Simulation summary

W₂Co₃Ni₃ (R32, rhombohedral) was studied in r2SCAN, where its K0 equals 246 GPa.

ThCr2B6 (Immm) was studied in r2SCAN, where its K0 equals 254 GPa.

Within r2SCAN, LaPd₃Se₄ (Pm3̄n, cubic) is found to have a K0 of 92 GPa.

Within r2SCAN, cubic aluminum fluoride is found to have a K0 of 136 GPa. Experiment gives AlF3 (R-3c) a bulk modulus of 53.06 GPa (powder, 295 K, diamond-anvil X-ray diffraction).